Computed values

With vdW-DF, we obtain for CrIr3 (space group No. 221) ([111] axis strained uniaxially by +3%) a magnetic moment per atom of 0.33 μB per atom.
With LAK, we obtain for Pd2Fe7 (space group No. 162) a magnetic moment per atom of 2.35 μB per atom.
With DFT-HSE06, we obtain for Co2FeSi (space group Fm-3m) (-1.2% uniaxial strain along [001]) a magnetic moment per atom of 1.50 μB per atom. In experiments on unstrained Co2FeSi (Fm-3m), the saturation moment per atom is 1.482 μB (powder, 4.2 K, SQUID magnetometry).
Calculations on MnSnN2 (space group No. 122) with LAK (remark: not the ground state) yield a magnetic moment per atom of 1.25 μB per atom.
With DFT (LDA), we obtain for VSSe (space group P63mc) a magnetic moment per atom of 0.00 μB per atom.
With PBEsol+SOC, we obtain for Mn2InAl (space group No. 123) (at the lattice parameters of Mn2InGa) a magnetic moment per atom of 1.21 μB per atom.
Calculations on TiTa2Mn3 (space group No. 123) with DFT-HSE06 yield a magnetic moment per atom of 0.00 μB per atom.
Calculations on MnVCo6Si4 (space group C2/m) (on the lattice of MnVCo6Ga4) with DFT-r2SCAN yield a magnetic moment per atom of 0.83 μB per atom.
Calculations on BiFeB2O6 (space group No. 148) with DFT-HSE06 (remark: not the ground state) yield a magnetic moment per atom of 0.50 μB per atom.
With WC, we obtain for MnRhPtGa (space group F-43m) (on the lattice of MnRhPtAl) a magnetic moment per atom of 1.14 μB per atom.
Calculations on GdCo2Si2 (space group No. 123) (at the lattice parameters of GdIr2Si2) with PBEsol+U yield a magnetic moment per atom of 0.12 μB per atom.
Calculations on Ca2Au2CoNiP4 (space group No. 21) with HISS (remark: doubtful: the cell isn't fully relaxed) yield a magnetic moment per atom of 0.18 μB per atom.
Calculations on PdFe8 (space group No. 139) with DFT-PBEsol yield a magnetic moment per atom of 2.24 μB per atom.
With HSE12, we obtain for MnNi5P (space group No. 123) a magnetic moment per atom of 0.95 μB per atom.
With r2SCAN+SOC, we obtain for Co3Ni (space group No. 221) (pressure: 1.5 GPa) a magnetic moment per atom of 1.55 μB per atom.
Calculations on NbMoSeTe3 (space group No. 156) ((0001)-plane biaxial strain: +3%, cell clamped out of plane) with optB86b-vdW (remark: doubtful: a missing or small moment may come from starting with too little spin, or none) yield a magnetic moment per atom of 0.00 μB per atom.